Calculated properties

Crystal, Space group, Case, lab value, Functional, Remark, Result
RuB, Immm, -, -, DFT (r2SCAN), -, λ 0.235; electron mean free path λ (300 K) 17.11 nm
ZnMg₃O₄, P4/mmm, under uniaxial strain of -4.5% in the [100] direction, -, rigid-ion Morse (force field), -, volume 9.2 Å³ per atom
ZnBa₂O₂BrCl, Cm, -, -, DFT (LDA), -, maximum zone-centre vibrational frequency of the computational cell 704.1 cm-1; mixing energy relative to Ba₂ZnO₂Cl₂ and Ba₂ZnO₂Br₂ in the C2/m structure 5.219 meV/atom
CdAgLaSb₂, P3m1, external pressure of 4 GPa, -, DFT (r2SCAN), without LO-TO splitting, highest phonon wavenumber at q = 0 (without LO–TO splitting) 158 cm-1
Al₂YLa, Amm2, -, -, SevenNet-l3i5 (machine-learned potential), -, volume 27.5 Å³ per atom
lutetium tantalate, P2/c, -, -, hybrid DFT (HSE06), -, ΔE_f -3.36 eV per atom
rutile lead dioxide, -, -2.4% (100) biaxial strain, "unstrained PbO2 (β, P42/mnm): optical gap = 1.7 eV", HSE12s, -, calculated band gap E_g 1.11 eV
Ba2MoCuN, P4/mmm, -, -, DFT (r2SCAN), -, DOS within ~0.2 eV of E_F 0.370 states/eV per atom; spin polarization P close to the Fermi level 9.31 %
CdSrO₂, Pnma, constrained to the SrZnO₂ lattice, -, DFT (PBEsol), -, calculated band gap E_g 0.88 eV
Al₂Na₆As₃P, Cm, -, -, DFT (r2SCAN), -, ΔE_f -0.66 eV per atom
ZrNbW2Ge2, P4mm, -, -, DFT (PBEsol), -, ΔE_f -0.33 eV per atom
Zn₂MgN₂, P3̄m1, "(0001)-plane biaxial strain: +2%, cell clamped out of plane", -, sX-LDA, -, calculated band gap E_g 1.07 eV
MgAl2Se4, P-42m, -, -, rev-vdW-DF2, -, lowest q = 0 optical phonon frequency ν_opt (minus sign if imaginary) 85.50 cm-1; isotropic average of the lattice thermal conductivity tensor at room temperature 9.792 W/(m K); 300 K lattice thermal conductivity (LTC) transverse to the c axis 11.57 W/(m K); lattice contribution to the c-axis thermal conductivity at room temperature 6.231 W/(m K); lattice thermal conductivity (κ_xx + κ_yy + κ_zz)/3 at room temperature with one isotope per element 10.22 W/(m K)
NaClF, I4/mmm, -, -, DFT (r2SCAN), -, calculated minimum direct band gap 2.462 eV
SrSeO4, I41/a, -, -, HSE06+BSE, -, E_B of the lowest-lying direct exciton 1.748 eV; index of refraction at 589 nm (excitons included) 1.812
Zn3Al3SbAs2Se3, Cm, -, -, hybrid DFT (HSE06), -, volume 24.1 Å³ per atom
AuCuF6, R-3, -, -, hybrid DFT (HSE06), doubtful, calculated minimum direct band gap 0.791 eV
SnRh₂Cr, I4/mmm, -, -, rev-vdW-DF2, -, ΔE_f -0.29 eV per atom
Mo₂SSe₂Te, R3m, -, -, rVV10, -, electron band mass 0.71 mₑ
GaNi₂Y, R3̄m, -, -, SevenNet-l3i5 (machine-learned potential), -, G_VRH 37.59 GPa; modulus of elasticity (Hill average) 100.2 GPa; elastic constant C11 179.6 GPa; elastic constant C12 90.68 GPa; elastic constant C13 62.52 GPa; elastic constant C33 128.5 GPa
CaMo2O5, P21/m, -, -, DFT (r2SCAN), without LO-TO splitting, highest phonon wavenumber at q = 0 (without LO–TO splitting) 852 cm-1
PtVTa₂, P4/mmm, -, -, hybrid DFT (HSE06), -, bulk modulus B_0 236 GPa
ZnAu₂AgBa, I4̄m2, -, -, hybrid DFT (HSE06), -, lowest q = 0 optical phonon frequency ν_opt (minus sign if imaginary) 45.04 cm-1
ZnCdMg₂Te₄, R3m, -, -, DFT (PBEsol), -, volume 32.2 Å³ per atom
ZnVNb₂, P4/mmm, -, -, r²SCAN+rVV10, -, ΔE_f -0.03 eV per atom
Al₆AsP₃Sb₂, P1, -, -, DFT (r2SCAN), without LO-TO splitting, highest phonon wavenumber at q = 0 (without LO–TO splitting) 424 cm-1
Ga₂ZnIr₂Mg, P3̄m1, -, -, DFT (LDA), -, volume 14.0 Å³ per atom
Ga3Al2P4Bi, R3m, -, -, hybrid DFT (HSE06), -, ΔE_f -0.42 eV per atom
C11b AlCr₂, I4/mmm, +1.6% (110) biaxial strain, -, MACE-MPA-0 (machine-learned potential), -, volume 13.1 Å³ per atom
tellurantimony (antimony telluride), -, [112̄0]–[0001] shear strain: +3.6%, -, BEEF-vdW, -, ΔE vs. the undeformed cell 1.980 meV/atom; τ 0.494 GPa
AlN, F-43m, +1% biaxial strain in the (001) plane, unstrained AlN (P63mc): volume = 10.43 Å³/atom (diffraction), DFT (PBEsol), -, volume 10.6 Å³ per atom
IrMg₂Si₂, P4/mbm, -, -, PET-OMAD-S (machine-learned potential), -, volume 16.1 Å³ per atom